First-principles data

Calculations on SrTa2O6 (strontium metatantalate) [C2/m, monoclinic] (+1.2% shear strain between [100] and [010]) with r2SCAN-L yield an energy relative to the unstrained cell of 0.315 meV/atom and a shear stress of 0.554 GPa. Calculations on SnCdS2 [R-3m] with GGA-PBEsol yield a calculated smallest direct gap of 0.625 eV. With GGA-PBEsol, we obtain for Zn2CdS2Se [R3m, rhombohedral] a calculated band gap of 0.68 eV. Calculations on 211 MAX phase vanadium aluminum carbide with optB88-vdW yield a density of states within about 0.2 eV of the Fermi level of 0.589 states/eV per atom. With GGA-PBEsol, we obtain for Zn2SnPbTe4 [I-4, tetragonal] (remark: doubtful: the cell is unstable against strain in DFT) an elastic constant C11 of 54.76 GPa, an elastic constant C12 of 40.61 GPa, an elastic constant C13 of 31.80 GPa, an elastic constant C33 of 23.30 GPa and an elastic constant C44 of 3.54 GPa. With BEEF-vdW, we obtain for In3MgSr2 [Cm, monoclinic] (remark: doubtful: it includes the strain energy of another functional's geometry) an energy of formation of -0.37 eV per atom. In experiments on unstrained Lu (P63/mmc), the band gap is 0 eV (a metal, no gap). With r²SCAN, we obtain for hexagonal close-packed lutetium (+1% biaxial strain in the (11-20) plane) a calculated band gap of 0.00 eV. With GGA-PBEsol, we obtain for L12 Pd3Au a lowest optical phonon at the zone centre (negative if imaginary) of 129.4 cm⁻¹.